Q: What does CHGNet 0.3.0 (machine-learned potential) give for TiRuSi (Pnma) (biaxially strained by -1.5% in the (001) plane)?
A: The V/N is 14.5 Å³/atom.
As measured, unstrained TiRuSi (Ima2) has a volume of 14.16 Å³/atom (diffraction).

Q: What does PBEsol give for Ag2GeS3 (Cc)?
A: The a is 6.702 Å, the b is 12.10 Å, the cell length c is 6.663 Å, the ρ is 4.937 g/cm³, the mean NN distance is 2.308 Å and the β (conventional cell) is 106.8 degrees.
Measurements on Ag2GeS3 (orthorhombic, Cmc21) find a density of 4.82 g/cm³ (experimental).